Simulation summary

At the rigid-ion Morse (force field) level, ordered BaZr₀.₅Ti₀.₅O₃ (P4mm) (-3% (110) biaxial strain, out-of-plane dimension fixed) (remark: doubtful; without LO-TO splitting) shows a highest zone-center phonon of 1047 cm⁻¹.
According to DFT-PBEsol, an ultrathin sheet of Ga1 Se1 (uniaxial Δa/a0 = +1.5%, with a the shortest lattice vector) (remark: without LO-TO splitting) has a highest zone-center phonon of 310 cm⁻¹.
At the PET-OMat-S (machine-learned potential) level, TaWMoP3 (Amm2) (remark: without LO-TO splitting) shows a highest zone-center phonon of 424 cm⁻¹.
According to DFT (LDA), B2 VRu (+2% (001) biaxial strain) (remark: without LO-TO splitting) has a highest zone-center phonon of 90 cm⁻¹.
According to revPBE+D3(BJ), Pb1 Se2 Zn1 (R3̄m) (-3.6% (0001) biaxial strain) (remark: without LO-TO splitting) has a highest zone-center phonon of 175 cm⁻¹.
At the PET-OMat-S (machine-learned potential) level, an ultrathin sheet of S1 Sn1 (remark: without LO-TO splitting) shows a highest zone-center phonon of 293 cm⁻¹.
At the PW91 level, galena (PbS) (Fm3̄m) (remark: without LO-TO splitting) shows a highest zone-center phonon of 40 cm⁻¹. In experiments on it, the highest zone-centre phonon is 65 cm⁻¹ (at 300 K).
At the GFN1-xTB (tight binding) level, an ultrathin sheet of B1 N1 (remark: without LO-TO splitting) shows a highest zone-center phonon of 1254 cm⁻¹.
According to SCC-DFTB (tight binding), R8 Si (remark: without LO-TO splitting) has a highest zone-center phonon of 484 cm⁻¹. When Si (Fd-3m) is measured, the highest zone-centre phonon is 520 cm⁻¹ (Raman scattering).
At the Stillinger-Weber (force field) level, an ultrathin sheet of Se1 Te1 W1 (uniaxial Δa/a0 = +2.25% at fixed transverse dimensions, with a the shortest lattice vector) (remark: without LO-TO splitting) shows a highest zone-center phonon of 343 cm⁻¹.
According to PBE+D3(BJ), ordered AlSe₀.₅S₀.₅ (P2₁/m) (remark: without LO-TO splitting) has a highest zone-center phonon of 474 cm⁻¹.
According to DFT-r2SCAN, anatase-type SnO2 (I41/amd) (+2.4% biaxial strain in the (001) plane) (remark: without LO-TO splitting) has a highest zone-center phonon of 686 cm⁻¹. As measured, unstrained SnO2 (rutile, P42/mnm) has a highest zone-centre phonon of 782 cm⁻¹ (single crystal, B2g, Raman active).
At the DFT-PBE level, wurtzite InN (P6₃mc) (remark: without LO-TO splitting) shows a highest zone-center phonon of 538 cm⁻¹. Experimentally, InN (F-43m) has a highest zone-centre phonon of 457 cm⁻¹ (film, Raman scattering).
At the GFN1-xTB (tight binding) level, C4 Si3 Ta1 (P3m1) (remark: without LO-TO splitting) shows a highest zone-center phonon of 808 cm⁻¹.
At the PET-OMat-S (machine-learned potential) level, NbMo (Cmmm) (-1.5% biaxial strain in the (100) plane) (remark: without LO-TO splitting) shows a highest zone-center phonon of 247 cm⁻¹.
According to PET-MAD-S 1.6 (machine-learned potential), ordered Sc₀.₅In₀.₅N (P4/mmm) (under uniaxial strain of +0.5% in the [110] direction) (remark: without LO-TO splitting) has a highest zone-center phonon of 521 cm⁻¹.